According to DFT-HSE06, YScGaN3 (P3m1) (ε_[1-100] = +1%, uniaxial) has a calculated bandgap of 1.82 eV. According to DFT-r2SCAN, RbSnInF6 (P1) (remark: doubtful) has a calculated bandgap of 4.39 eV. At the DFT-HSE06 level, La4IrZn3 (P4/mmm) shows a calculated bandgap of 0.00 eV. According to TASK, KAsF4 (C2) has a calculated bandgap of 6.22 eV. According to B3LYP+SOC, InGa3As2Sb2 (Amm2) (at p = 6 GPa) (remark: doubtful: the k-mesh, or the interpolation on it, may be too coarse) has a calculated bandgap of 0.47 eV. In experiments on Mg0.25Zn0.75O (alloy, wurtzite, P63mc), the band gap is 3.8 eV (film, 300 K, optical absorption). At the GW (G0W0@HSE06) level, MgZn3O4 (P-4m2) shows a calculated bandgap of 3.75 eV. At the DFT-HSE06 level, RbIBr2 (rubidium dibromoiodate) (R-3m) shows a calculated bandgap of 2.76 eV. In experiments on LiZnAs (F-43m), the band gap is 1.51 eV (300 K, optical absorption edge). According to DFT-HSE06, LiZnAs (lithium zinc arsenide) (R-3m) has a calculated bandgap of 1.58 eV. At the HISS+SOC level, RuNi2AgAl4 (P4/mmm) shows a calculated bandgap of 0.00 eV. At the r2SCANh level, Cd4SeTe3 (Pm) shows a calculated bandgap of 1.44 eV. According to DFT-r2SCAN, NaAg4I5 (I4/mmm) has a calculated bandgap of 1.42 eV. According to ωB97X, CaZrN2 (R-3m) has a calculated bandgap of 5.87 eV.